Computed values

Q: What does r2SCAN give for a (0001)-oriented surface of Pb5Sn4Te10 [R-3m, rhombohedral]?
A: The workfunction is 5.22 eV.

Task: estimate the r2SCAN result for NbGaB [Cmcm, orthorhombic].
Answer: V/N 12.7 Å³/atom

Q: What does HSE06 give for Li4AsCl [I41/amd, tetragonal]?
A: The calculated direct gap Eg^dir is 2.96 eV.

Task: estimate the r2SCAN+rVV10 result for the (11-20) surface of RbKPtGe [P3m1].
Answer: γ_surf 0.42 J/m2

Task: estimate the r2SCAN+rVV10 result for InGa(BO3)2 [P312, trigonal].
Answer: maximum eigenvalue of the hole effective-mass tensor 2.98 m0, splitting between the top two valence bands at the VBM 0.88 eV, minimum interband spacing to the next-higher band over near-edge electron states 0.51 eV and closest approach in energy of the top valence band to the next lower band around the VBM 0.67 eV

Task: estimate the RPBE result for a (11-20)-oriented surface of Mo2TcC3 [P-62m, hexagonal].
Answer: dissociative adsorption barrier of gas-phase N2 (RPBE) 0.81 eV, RPBE activation energy for N2* dissociation 1.29 eV, RPBE transition-state energy for N2 dissociation 0.81 eV, adsorption energy of intact N2 (RPBE) -0.48 eV and final-state energy EFS for N2 dissociation (adjacent fragments, RPBE) -0.66 eV

Q: What does r2SCAN+rVV10 give for InAsO4 [I41/amd]?
A: The D_calc is 5.87 g cm⁻³ and the E_coh is 4.47 eV/atom.

Task: estimate the PET-OMat, by classical dynamics result for ZrTi2Ga [Cmcm, orthorhombic] (temperature: 1200).
Answer: average linear CTE (300–1200 K, MD with a universal MLIP) 10.4 ×10⁻⁶ K⁻¹

Q: What does r2SCAN give for Ca3Ni8Cd [R-3m, rhombohedral] (remark: the magnetic order is undecided)?
A: The total magnetic moment per atom is 0.21 μ_B/atom.

Task: estimate the r2SCAN result for LaPdGe [Pnma, orthorhombic].
Answer: V/N 22.0 Å³/atom

Task: estimate the r2SCAN+rVV10 result for a (0001)-oriented surface of YSbO3 [R-3, rhombohedral].
Answer: semilocal ionization energy 5.68 eV and EA (semi-local DFT) 2.07 eV

Task: estimate the r2SCAN+U result for RbFeO2 [Fd-3m, cubic].
Answer: maximum local magnetic moment 3.62 μB, magnetization 0.00 T and energy advantage of parallel spin alignment over the best alternative arrangement -419 meV per magnetic atom
Experiment gives RbFeO2 (Pbca) an ordered moment of 3.925 μB (for Fe, neutron powder diffraction).

Task: estimate the HSE06, with the vacuum from r2SCAN+rVV10 result for a (110)-oriented surface of GaP.
Answer: ionisation potential at the HSE06 level 5.76 eV and electron affinity (EA) from the HSE06 hybrid functional 3.47 eV
When the (110) surface of GaP (F-43m) is measured, the ionisation energy is 5.98 eV (single crystal, (110) face, 1x1 surface) and the electron affinity is 3.45 eV (single crystal, (110) face, cleaved surface, approximate preliminary value, photoemission).

Q: What does r2SCAN+U give for CuCr2O7 [C2/c, monoclinic]?
A: The calculated direct gap Eg^dir is 1.01 eV.

Task: estimate the r2SCAN+rVV10 result for rock-salt CsCl [Fm-3m, cubic].
Answer: total magnetic moment per atom 0.00 μ_B/atom

Q: What does r2SCAN give for D022-TiGa3?
A: The V/N is 15.4 Å³/atom.
Experiment gives TiGa3 (I4/mmm) a volume of 15.67 Å³/atom (diffraction).

Q: What does r2SCAN give for Mg2ScSbO6 [R3, rhombohedral]?
A: The D_calc is 4.71 g cm⁻³, the formation energy with respect to competing phases is -4 meV/atom and the E_coh is 5.45 eV/atom.

Q: What does r2SCAN+rVV10 give for ScCuZnP2 [P3m1, trigonal]?
A: The V/N is 16.1 Å³/atom.

Q: What does r2SCAN+rVV10 give for Bi2NF3 [C2, monoclinic] (ISPIN = 1)?
A: The D_calc is 8.45 g cm⁻³ and the E_coh is 3.63 eV/atom.

Task: estimate the r2SCAN result for K2CuF4 [Cmce, orthorhombic] (remark: the magnetic order is undecided).
Answer: maximum local magnetic moment 0.76 μB, magnetization 0.11 T and energy advantage of parallel spin alignment over the best alternative arrangement 0.0 meV per magnetic atom

Task: estimate the HSE06 result for ZnInAlSe4 [R3m, rhombohedral].
Answer: calculated direct gap Eg^dir 0.96 eV

Task: estimate the r2SCAN result for Bi4Si3O12 [I-43d, cubic].
Answer: EST (hole) 0.26 eV and hole polaron level depth (ε_pol − E_VBM) 0.82 eV

Q: What does r2SCAN give for Be-doped (10^15.4 cm⁻³) GaAs alloyed with 10% GaP and grown at 800 °C with an anion share of 0.55 (remark: an upper limit)?
A: The log10 of the compensating charge concentration in cm⁻³ is 12.

Task: estimate the r2SCAN result for Nd4O4Se3 [Amm2].
Answer: shear modulus 35 GPa and Young's modulus 92 GPa